alpha-quartz SiO$_{2}$ (pressure: 20 GPa) was studied in PBE, where its calculated smallest direct gap equals 6.632 eV. Experiment gives SiO2 (P42/mnm) at ambient pressure an optical gap of 8.75 eV (single crystal, 290 K, optical absorption threshold). Within RPBE, ordered Sn$_{0.25}$Si$_{0.25}$Ge$_{0.5}$ [I$\bar{4}$2d] (remark: doubtful: the gap is so narrow that the bands may be crossed or inverted) is found to have a calculated smallest direct gap of 0.098 eV. Within PBEsol, Al3Ga3WO12 [R3] (at 3 GPa) is found to have a calculated smallest direct gap of 3.171 eV. ordered In$_{0.75}$Ga$_{0.25}$As [P$\bar{4}$3m] (under uniaxial strain of +1.6% in the [111] direction, other dimensions fixed) was studied in HSE06, where its calculated smallest direct gap equals 0.196 eV. When unstrained In0.75Ga0.25As (alloy, F-43m) is measured, the band gap is 0.57 eV (13 K, photoluminescence). ordered GaP$_{0.2}$As$_{0.8}$ [R3m] (biaxially strained by +1.5% in the (0001) plane) was studied in HSE03, where its calculated smallest direct gap equals 1.134 eV. In experiments on unstrained GaP0.2As0.8 (alloy, F-43m), the band gap is 1.62 eV (300 K). LaLuAl$_{2}$O$_{6}$ [I$\bar{4}$2m] was studied in PBE0@PBE, where its calculated smallest direct gap equals 6.354 eV. Within MS2, skutterudite CoAs3 [Im-3] (+4.5% shear strain between [001] and [110]) is found to have a calculated smallest direct gap of 0.252 eV. Experimentally, unstrained CoAs3 (skutterudite, Im-3) has a band gap of 0.25 eV (approximate). Within PBEsol, ε-FeSi [P2$_{1}$3] (under uniaxial strain of -4.5% in the [111] direction, other dimensions fixed) (remark: doubtful: the gap is so narrow that the bands may be crossed or inverted) is found to have a calculated smallest direct gap of 0.109 eV. Experiment gives unstrained FeSi (cubic FeSi (B20), P213) a smallest direct gap of 0.07 eV (single crystal, 7 K, spectroscopic ellipsometry). MgCd$_{2}$Zn$_{3}$O$_{6}$ [Cm] (biaxially strained by +1.2% in the (100) plane) was studied in HSE06@PBE, where its calculated smallest direct gap equals 2.114 eV. MgGeO3 [R32] (-0.8% biaxial strain in the (11-20) plane) was studied in HSE06@PBE, where its calculated smallest direct gap equals 5.040 eV. When unstrained MgGeO3 (Pbca) is measured, the optical gap is 5.68 eV (polycrystal, 295 K, diffuse reflectance). Within PBEsol, Al2PSb [R3m] (+1.6% biaxial strain in the (0001) plane, other dimensions held) is found to have a calculated smallest direct gap of 0.280 eV. 2H-MoTe$_{2}$ (uniaxial strain ∥ [11$\bar{2}$0]: -1%) was studied in HSE06@PBE, where its calculated smallest direct gap equals 1.443 eV. In experiments on unstrained MoTe2 (P63/mmc), the smallest direct gap is 1.06 eV (spectroscopic ellipsometry). KLaZr$_{2}$O$_{6}$ [P4/mmm] (pressure: 10 GPa) was studied in PBEsol, where its calculated smallest direct gap equals 3.188 eV. Within GW (G0W0 from PBE), AlGa$_{2}$N$_{3}$ [P$\bar{3}$m1] is found to have a calculated smallest direct gap of 3.472 eV. When AlGa2N3 (alloy, P63mc) is measured, the band gap is 4.09 eV (film, photoluminescence peak). Within HSE06, TiNF [F$\bar{4}$3m] (at the lattice parameters of HfNF) is found to have a calculated smallest direct gap of 3.327 eV. ordered Ge$_{0.375}$Si$_{0.625}$ [Cmm2] (uniaxial strain ∥ [010]: -1.6%) was studied in PBE0@PBE, where its calculated smallest direct gap equals 1.364 eV. Within HSE06@PBE, La$_{2}$YLuO$_{6}$ [P3m1] is found to have a calculated smallest direct gap of 6.105 eV. Within PBEsol, LaScAl$_{2}$O$_{6}$ [Fm$\bar{3}$m] is found to have a calculated smallest direct gap of 1.783 eV. Within HSE06@PBE, MgZnCl4 [C2/m] (-0.8% biaxial strain in the (100) plane) is found to have a calculated smallest direct gap of 6.035 eV. Within HSE06, ZrS$_{3}$ [P2$_{1}$/m] is found to have a calculated smallest direct gap of 2.045 eV. Measurements on it find a smallest direct gap of 2.57 eV (ZrSe3 type, single crystal, E perpendicular to b, optical absorption). Within PBE, Pb$_{4}$SnSe$_{5}$ [I4/mmm] (under uniaxial strain of +1.6% in the [001] direction, other dimensions fixed) is found to have a calculated smallest direct gap of 0.175 eV. Within revPBE, ordered Cd$_{0.6}$Zn$_{0.4}$Se$_{0.8}$Te$_{0.2}$ [Cm] is found to have a calculated smallest direct gap of 0.698 eV. Within PBEsol, BiScAl$_{2}$O$_{6}$ [I$\bar{4}$2m] (pressure: 16 GPa) is found to have a calculated smallest direct gap of 2.753 eV. Within PBE+rVV10L, AsCl6K2Na [#225] (under 4 GPa pressure) is found to have a calculated smallest direct gap of 3.310 eV. SiGe [R-3m] (+1.5% biaxial strain in the (0001) plane) was studied in optB88-vdW, where its calculated smallest direct gap equals 0.198 eV. Within GW (G0W0 from PBE), ordered Ge$_{0.5}$Si$_{0.5}$O$_{2}$ [I4$_{1}$md] is found to have a calculated smallest direct gap of 5.057 eV. LaPb$_{2}$TaO$_{6}$ [Pmm2] was studied in HSE06@PBE, where its calculated smallest direct gap equals 3.213 eV. Pb$_{2}$SnTiO$_{6}$ [Pmm2] (sheared by +4.5% between the [100] and [010] axes) was studied in revPBE, where its calculated smallest direct gap equals 1.964 eV. Within PBE0+D3(BJ), Cu$_{2}$Ti$_{3}$TeP$_{6}$O$_{24}$ [R3] (biaxially strained by +1.5% in the (0001) plane) is found to have a calculated smallest direct gap of 2.975 eV. double perovskite Ba$_{2}$CaWO$_{6}$ [Fm$\bar{3}$m] (at the lattice parameters of Sr$_{2}$CaWO$_{6}$) was studied in PBEsol, where its calculated smallest direct gap equals 2.923 eV. Experimentally, unstrained Ba2CaWO6 (I4/m) has a band gap of 3.6 eV (powder, diffuse reflectance). Within PBE, ordered Ba$_{0.5}$Ca$_{0.5}$SnO$_{3}$ [Fm$\bar{3}$m] is found to have a calculated smallest direct gap of 1.291 eV. Within HSE06@PBE, HfSn$_{2}$SiO$_{8}$ [Pmmm] (biaxially strained by +2% in the (001) plane) is found to have a calculated smallest direct gap of 3.201 eV.